Task: estimate the PBEsol result for Al3As2Sb in P3m1 (-3% biaxial strain in the (11-20) plane).
Answer: volume per atom 24.2 Å^3/atom

Q: What does r2SCAN give for YIn4N5 in I4/m, #87 (-1.5% biaxial strain parallel to (001))?
A: The volume per atom is 12.9 Å^3/atom.

Q: What does LDA give for La3NbO7 in Cmcm, #63 (under uniaxial strain of +2.4% in the [100] direction)?
A: The volume per atom is 14.3 Å^3/atom.
In experiments on unstrained La3NbO7 (Cmcm), the volume is 15.01 Å³/atom (diffraction).

Task: estimate the LDA result for Sc2Sb2S3Te3 in Cm, #8.
Answer: volume per atom 25.7 Å^3/atom

Task: estimate the r2SCAN result for InGaS3 in I4/mcm, #140.
Answer: volume per atom 20.4 Å^3/atom

Q: What does PBEsol give for geversite (PtSb2)?
A: The volume per atom is 22.5 Å^3/atom.
Experimentally, it has a volume of 22.28 Å³/atom (diffraction).

Q: What does PET-MAD-S 1.6 (machine-learned potential) give for TaGe2 in P6222, #180 (-3% biaxial strain parallel to (10-10))?
A: The volume per atom is 15.2 Å^3/atom.
As measured, unstrained TaGe2 (P6222) has a volume of 15.79 Å³/atom (diffraction).

Task: estimate the MACE-MPA-0 (machine-learned potential) result for AlInO3 in R3c, #161 (under uniaxial strain of -1.5% in the [11-20] direction).
Answer: volume per atom 10.5 Å^3/atom

Q: What does PBEsol give for Sn3Si7 in R3m (-3% biaxial strain in the (0001) plane)?
A: The volume per atom is 22.9 Å^3/atom.

Q: What does LDA give for La4Y2O9 in C2/m, #12 (-0.8% biaxial strain parallel to (001))?
A: The volume per atom is 14.8 Å^3/atom.

Task: estimate the rev-vdW-DF2 result for HfPtSe4 in P2/m, #10 (+3% biaxial strain parallel to (100)).
Answer: volume per atom 24.4 Å^3/atom

Q: What does r2SCAN give for Sn2SiGeO8 in Pmmm, #47 (under uniaxial strain of -0.5% in the [100] direction)?
A: The volume per atom is 10.4 Å^3/atom.

Task: estimate the MACE-MPA-0 (machine-learned potential) result for TiO2 in Fd-3m, #227 (+1.2% biaxial strain parallel to (001)).
Answer: volume per atom 25.0 Å^3/atom
In experiments on unstrained TiO2 (P42/mnm), the volume is 10.39 Å³/atom (300 K, diffraction).

Task: estimate the PBEsol result for alpha-Ta2C.
Answer: volume per atom 13.6 Å^3/atom
Measurements on it find a volume of 13.77 Å³/atom (293 K, diffraction).

Q: What does r2SCAN give for CrNbO4 in I-4m2, #119 (+0.5% biaxial strain parallel to (110))?
A: The volume per atom is 12.1 Å^3/atom.

Q: What does PW91 give for Na4BaN2 in I41/amd, #141?
A: The volume per atom is 22.4 Å^3/atom.

Task: estimate the r2SCAN result for tetragonal CsO2 (+1% biaxial strain parallel to (001)).
Answer: volume per atom 23.5 Å^3/atom
In experiments on unstrained CsO2 (I4/mmm), the volume is 24.55 Å³/atom (diffraction).

Q: What does r²SCAN+D3(BJ) give for WMo3SeTe7 in Pm, #6 (+0.8% biaxial strain parallel to (001))?
A: The volume per atom is 25.3 Å^3/atom.

Q: What does PBEsol give for Na2SnPbI6 in P4/mmm, #123 (at 6 GPa)?
A: The volume per atom is 37.8 Å^3/atom.

Q: What does MACE-MPA-0 (machine-learned potential) give for GeSiO4 in C2/m, #12 (at 6 GPa)?
A: The volume per atom is 8.7 Å^3/atom.

Task: estimate the PET-OMAD-S (machine-learned potential) result for ZrTa in P-3m1, #164.
Answer: volume per atom 19.9 Å^3/atom

Task: estimate the PBE result for RuCoNi2Al4 in R-3m, #166 (-1.6% biaxial strain parallel to (0001)).
Answer: volume per atom 12.1 Å^3/atom

Task: estimate the PET-OMAD-S (machine-learned potential) result for Zn2SeTe in P3m1, #156.
Answer: volume per atom 25.2 Å^3/atom

Q: What does PET-MAD-S 1.6 (machine-learned potential) give for MgZn3B in P6/mmm, #191 (at 6 GPa)?
A: The volume per atom is 13.1 Å^3/atom.